Computed values

## Co₂Pd(101) slab (I4/mmm, no. 139)
r2SCAN results
vacuum work function: 4.56 eV

## PrNiSiN (P4/nmm, no. 129)
r2SCAN results
shear modulus G: 78 GPa
E: 201 GPa

## copper aluminium ditelluride (P2₁/c, no. 14), carriers: holes
HSE06 with spin-orbit coupling where it matters, averaged at 300 K results
average effective mass of holes with the HSE06 hybrid functional: 0.67 m₀

## Ti₂Si (I4/mcm, no. 140)
r2SCAN results
K0: 149 GPa

## GdBi₂₂Cu₈ScO₄₈ (C2, no. 5)
r²SCAN+U results
remark: the magnetic order is undecided
maximum atomic magnetic moment μ_max: 6.85 μB
μ_0M_s: 0.07 T
FM stabilisation energy against the most favourable competing order: 0.0 meV per magnetic atom

## ScCoPt₅Sn(112) slab (P4/mmm, no. 123)
r2SCAN results
adsorption energy of intact H₂O (r²SCAN): -1.04 eV

## Rb5YBi4Te2Se8 (R-3m)
HSE06 results
calculated bandgap energy: 0.67 eV

## Ge2Si (P-42m), (100) surface
r2SCAN results
surface formation energy: 1.31 J/m2

## Sr6Zn3In2Sn2Se16 (I213)
r²SCAN+rVV10 results
density: 5.05 g/cm^3
E_hull (compound itself excluded from the hull): 36 meV/atom
cohesive energy per atom: 3.83 eV per atom

## sulvanite-type copper niobium sulfide
r2SCAN results
volume: 20.6 A^3/atom
experiment: volume = 20.80 Å³/atom (294 K, diffraction)

## Hf₃SnO₂(AsO₄)₄ (Cm, no. 8)
r2SCAN results
formation energy from the elements: -2.24 eV per atom

## lithium borocarbide (P-6m2, no. 187)
r2SCAN results
density: 2.15 g/cm^3
E_hull (compound itself excluded from the hull): 18 meV/atom
cohesive energy per atom: 5.56 eV per atom
density of states at the Fermi level: 0.04 per eV per atom

## wurtz-stannite Ag₂CdSiS₄(010) slab
r2SCAN results
surface formation energy: 0.22 J/m2

## K₂₃In(CN₂)₁₂ (P1, no. 1)
B3LYP results
volume: 18.9 A^3/atom

## Mg₆Be₆PbSn₁₁P₂₄ (C2, no. 5)
r²SCANh results
net magnetic moment μ: 0.00 Bohr magnetons per atom

## NaBaBi(BO3)2 (P-1), (001) surface, against: Si
band alignment (HSE06, as a correction to r²SCAN+rVV10) results
ΔEc relative to Si (HSE06, lowest-energy surface): 3.88 eV
HSE06 hole injection barrier from silicon at the most stable surface: -0.24 eV
minimum band offset relative to silicon (HSE06): -0.24 eV